Calculations on SnGeSi<sub>2</sub>O<sub>8</sub> (Pm, No. 6) with MACE-MPA-0 (machine-learned potential) yield an E<sub>f</sub> of -2.2 eV per atom.

Calculations on BiAsO<sub>4</sub> (I4<sub>1</sub>/amd, No. 141) with DFT (r2SCAN) (remark: doubtful) yield a reciprocal of the direction-averaged inverse hole effective mass of 0.787 m_0.

Calculations on Ag2MoO4 (Fd-3m) with hybrid DFT (HSE06) yield a calculated E<sub>g</sub>^dir of 3.650 eV. Experimentally, it has an optical gap of 3.38 eV (the highest of five samples, the lowest being 3.30 eV, at an unstated temperature, by diffuse reflectance, on a powder).

With DFT (r2SCAN), we obtain for orthorhombic NiGe (Pnma, No. 62) (-1% uniaxial strain along [001]) a volume per atom of 13 A^3/atom. Experiment gives unstrained NiGe (Pnma) a volume of 13.40 Å³/atom (diffraction).

Calculations on CuTa2O6 (P42/mnm) (-3% uniaxial strain along [110]) with DFT (r2SCAN) yield an avg. transverse strain ε<sub>T</sub> of 1.046 %.

Calculations on the indium bismuth selenide In<sub>2</sub>BiSe (P4/mmm, No. 123) with PET-OMat-S (machine-learned potential) yield a bulk modulus of 44 GPa.

Calculations on the magnesium lanthanum bismuth oxide Mg<sub>2</sub>LaBiO<sub>6</sub> (R3, No. 146) (R3 order with 100% unlike pairs) with HSE12s yield a calculated VBM–CBM gap of 3.4 eV.

With DFT (r2SCAN), we obtain for LiBa<sub>4</sub>TaNb<sub>2</sub>O<sub>12</sub> (I4/mmm, No. 139) a calculated E<sub>g</sub>^dir of 3.074 eV.